Simulation summary

When Rh (Fm-3m) is measured, the C44 is 184 GPa (fcc, 300 K), the Poisson's ratio is 0.26 (polycrystal, 295 K), the longitudinal speed of sound is 6190 m/s, the transverse speed of sound is 3.47 km/s and the Debye temperature is 480 K (0 K). PBEsol gives elemental rhodium (Rh) a c$_{44}$ of 212.8 GPa, a polycrystalline Poisson's ratio ν (Hill average) of 0.253, an aggregate compressional wave velocity V$_{P}$ of 6.468 km s⁻¹, a speed of sound (shear waves, polycrystal) of 3.719 km s⁻¹ and a Debye characteristic temperature from elastic data of 516.3 K.
MACE-MPA-0 (machine-learned potential) gives Cd2SnGeO6 in R3 a c$_{44}$ of 70.17 GPa, a polycrystalline Poisson's ratio ν (Hill average) of 0.290, an aggregate compressional wave velocity V$_{P}$ of 5.904 km s⁻¹, a speed of sound (shear waves, polycrystal) of 3.210 km s⁻¹ and a Debye characteristic temperature from elastic data of 468.8 K.
r2SCAN+rVV10 gives GaLu$_{2}$Mg in #225 a c$_{44}$ of 63.93 GPa and a polycrystalline Poisson's ratio ν (Hill average) of 0.250.
MACE-MPA-0 (machine-learned potential) predicts that InGaAsSb in #156 has a c$_{44}$ of 19.99 GPa.
MACE-MPA-0 (machine-learned potential) predicts that Ag$_{3}$Co in #187 has a c$_{44}$ of 25.38 GPa, a polycrystalline Poisson's ratio ν (Hill average) of 0.351, an aggregate compressional wave velocity V$_{P}$ of 3.852 km s⁻¹, a speed of sound (shear waves, polycrystal) of 1.844 km s⁻¹ and a Debye characteristic temperature from elastic data of 243.0 K.
PET-OMAD-S (machine-learned potential) gives CdMgSe$_{2}$ in #156 a c$_{44}$ of 11.03 GPa.
PET-MAD-S 1.6 (machine-learned potential) gives B8 aluminium arsenide a c$_{44}$ of 15.61 GPa.
PBEsol gives PbSn4S5 in I4/mmm a c$_{44}$ of 17.17 GPa, a polycrystalline Poisson's ratio ν (Hill average) of 0.278, an aggregate compressional wave velocity V$_{P}$ of 4.222 km s⁻¹, a speed of sound (shear waves, polycrystal) of 2.339 km s⁻¹ and a Debye characteristic temperature from elastic data of 268.8 K.
MACE-MPA-0 (machine-learned potential) predicts that In3N2Sb in I-4m2 has a c$_{44}$ of 6.74 GPa, a polycrystalline Poisson's ratio ν (Hill average) of 0.432, an aggregate compressional wave velocity V$_{P}$ of 3.542 km s⁻¹, a speed of sound (shear waves, polycrystal) of 1.227 km s⁻¹ and a Debye characteristic temperature from elastic data of 149.6 K.
SevenNet-0 (machine-learned potential) predicts that CoPtFe$_{2}$ in #139 has a c$_{44}$ of 65.49 GPa and a polycrystalline Poisson's ratio ν (Hill average) of 0.407.
MEAM (force field) predicts that Mn$_{3}$Fe$_{13}$ in #123 has a c$_{44}$ of 114.9 GPa, a polycrystalline Poisson's ratio ν (Hill average) of 0.287, an aggregate compressional wave velocity V$_{P}$ of 5.932 km s⁻¹, a speed of sound (shear waves, polycrystal) of 3.244 km s⁻¹ and a Debye characteristic temperature from elastic data of 472.8 K.
PET-MAD-S 1.6+D3(BJ) (machine-learned potential) gives Mg$_{2}$RbCsF$_{6}$ in #187 a c$_{44}$ of 1.97 GPa and a polycrystalline Poisson's ratio ν (Hill average) of 0.356.